First-principles data

Calculations on AgBiP$_{2}$Se$_{6}$ [R$\bar{3}$] with r2SCAN-L yield a cell length a of 6.723 Å and a c lattice constant of 41.615 Å. In the lab, it shows a = 6.652, c = 39.615 Å (single crystal, 298 K, single-crystal X-ray diffraction).
With r2SCAN+U, we obtain for Magnéli phase V$_{5}$O$_{9}$ a cell length a of 5.500 Å, a unit-cell edge length b of 6.962 Å, a c lattice constant of 8.405 Å, an interaxial angle alpha of 70.55 °, a β of 74.75 ° and a γ of 71.83 °. When it is measured, a = 5.47 Å (four-circle X-ray diffraction, on the paper's own axes).
Calculations on Nowotny chimney-ladder Mn$_{15}$Si$_{26}$ with rVV10 yield a net spin moment of 0.0 μB/atom.
Calculations on cristobalite-type BPO4 [I-4] with revPBE (remark: of the electrons alone, at long wavelengths) yield an index of refraction of 1.60 and an optical anisotropy Δn of 0.00582. Experimentally, it has a refractive index of 1.597 (high-cristobalite type, at 589 nm, mean index) and a size of the birefringence of 0.0052 (at 1014 nm).
With r2SCAN+rVV10, we obtain for CsCl-type CsI [Pm-3m] an average volume per atom of 47 Å3/atom. Experiment gives it a volume of 47.62 Å³/atom (diffraction).
With r2SCAN0, we obtain for demicheleite-(Br) (BiSBr) [Pnma] an average volume per atom of 29 Å3/atom. Experimentally, it has a volume of 26.00 Å³/atom (diffraction).
Calculations on skutterudite CoSb$_{3}$ with rev-vdW-DF2 yield a longitudinal acoustic velocity (v$_{L}$) of 4.71 km/s, a S-wave velocity V$_{S}$ of 2.80 km/s and a θ$_{Debye}$ of 322 K. As measured, it has a longitudinal speed of sound of 4590 m/s, or 4.59 km/s (skutterudite), a transverse speed of sound of 2.83 km/s (skutterudite, 298 K, 99% dense) and a Debye temperature of 307 K (skutterudite).
Calculations on rock-salt VN [Fm-3m] with rev-vdW-DF2 yield an average volume per atom of 9 Å3/atom. In experiments on it, the volume is 8.82 Å³/atom (293 K, diffraction).
Calculations on Ti$_{2}$Ga [P6$_{3}$/mmc] with LDA yield a heat of formation of -0.5 eV atom⁻¹. When it is measured, the formation enthalpy is -117 kJ/mol, or -0.404 eV per atom (give or take 0.015, by high-temperature direct synthesis calorimetry).
Calculations on rock-salt LiH (on the r2SCAN structure) with B3LYP yield a calculated E$_{gap}$ of 4.8 eV.
With r2SCAN+D3, we obtain for α-Bi$_{2}$O$_{2}$(SeO$_{3}$) an electronic dielectric constant of 4.75.
With PBE, we obtain for AlCl3 [No. 12] a heat of formation of -1.6 eV atom⁻¹. Experiment gives it a formation enthalpy of -704.3 kJ/mol, or -1.825 eV/atom (298.15 K, evaluated thermochemical table).
Calculations on antifluorite Mg$_{2}$Pb (on the r2SCAN structure) with QSGW yield a calculated E$_{gap}$ of 0.2 eV.
Calculations on paramelaconite (Cu$_{4}$O$_{3}$) with LAK yield a heat of formation of -0.8 eV atom⁻¹.
Calculations on half-Heusler ErPdSb with vdW-DF3-opt2 yield a cell length a of 6.507 Å. Experimentally, it has a = 6.472 Å (single crystal, single-crystal X-ray diffraction).
Calculations on B20 CrSi with vdW-DF-cx yield an average volume per atom of 12 Å3/atom. Experiment gives CrSi (P213) a volume of 12.33 Å³/atom (diffraction).
Calculations on hauerite (MnS$_{2}$) with r2SCAN+D3 (remark: D3 may have made this false) yield an average volume per atom of 18 Å3/atom. When it is measured, the volume is 18.76 Å³/atom (diffraction).
Calculations on SrO$_{2}$ [I4/mmm] (on the r2SCAN structure) with RPA yield an energy required to separate the solid into free neutral atoms of 4.31 eV atom⁻¹.
Calculations on orthorhombic GdFeO3 with PBEsol (remark: of the electrons alone, at long wavelengths) yield an index of refraction of 3.80 and an optical anisotropy Δn of 0.295.
With PBEsol, we obtain for MnNi [P4/mmm] a c lattice constant of 3.553 Å. When it is measured, a = 2.6, c = 3.55 Å (L1_0, small primitive tetragonal cell).
Calculations on CsInTe2 [C2/c] with r2SCAN yield an average volume per atom of 44 Å3/atom. When CsInTe2 (C2/c) is measured, the volume is 42.56 Å³/atom (293 K, diffraction).
Calculations on CaNb2O6 [Pbcn] with HSE06 yield an average volume per atom of 13 Å3/atom. Experimentally, it has a volume of 12.41 Å³/atom (diffraction).
Calculations on Na2SrGeS4 [R3c] with vdW-DF2 yield a cell length a of 24.105 Å and a c lattice constant of 7.117 Å. In the lab, it shows a = 23.543, c = 6.946 Å (296 K, diffraction).
Calculations on spinel Si$_{3}$N$_{4}$ with revPBE yield a longitudinal acoustic velocity (v$_{L}$) of 12.5 km/s, a S-wave velocity V$_{S}$ of 7.89 km/s and a θ$_{Debye}$ of 1250 K. In the lab, it shows a longitudinal speed of sound of 12.55 km/s (cubic spinel (gamma), ceramic, Brillouin scattering) and a transverse speed of sound of 7.84 km/s (cubic spinel (gamma), ceramic, Brillouin scattering). In the lab, Si3N4 (amorphous) shows a Debye temperature of 985 K.
With r2SCAN+rVV10, we obtain for YbB$_{6}$ [Pm$\bar{3}$m] a cell length a of 4.104 Å. When it is measured, a = 4.13 Å (D2_1 (CaB6 type)).
With HSE06, we obtain for Ce1 Cu2 Si2 [#139] a cell length a of 4.104 Å and a c lattice constant of 9.943 Å. Measurements on Ce1 Cu2 Si2 (I4/mmm) find a = 4.1, c = 9.924 Å (ThCr2Si2 type, powder, 300 K, X-ray diffraction).
Calculations on CaTa$_{2}$O$_{6}$ [Pnma] with PBE+D3 yield a heat of formation of -3.1 eV atom⁻¹.
Calculations on scheelite-type HfGeO$_{4}$ with PBE0 yield a cell length a of 4.852 Å and a c lattice constant of 10.509 Å. In the lab, it shows a = 4.862 Å (scheelite, X-ray diffraction).
With HSE06, we obtain for Mo$_{2}$BC [Cmcm] a C$_{33}$ of 636 GPa, a C$_{44}$ of 194 GPa and a C$_{66}$ of 204 GPa.
Calculations on Ba$_{3}$Gd$_{2}$P$_{4}$S$_{16}$ [Pbcn] with r2SCAN+D3 yield a spin magnetic moment μ$_{S}$ on the gadolinium atom of 6.97 Bohr magnetons.
With HSE06, we obtain for cubic SrTiO$_{3}$ [Pm$\bar{3}$m] a C$_{33}$ of 356 GPa, a C$_{44}$ of 126 GPa and a C$_{66}$ of 126 GPa. Experiment gives it a C44 of 123.6 GPa (single crystal, 293 K, ultrasonic).
With r2SCANh, we obtain for Rh$_{2}$O$_{3}$ [R$\bar{3}$c] a heat of formation of -1.0 eV atom⁻¹. In experiments on Rh2O3 (phase not stated), the formation enthalpy is -91.5 kcal/mol (298 K).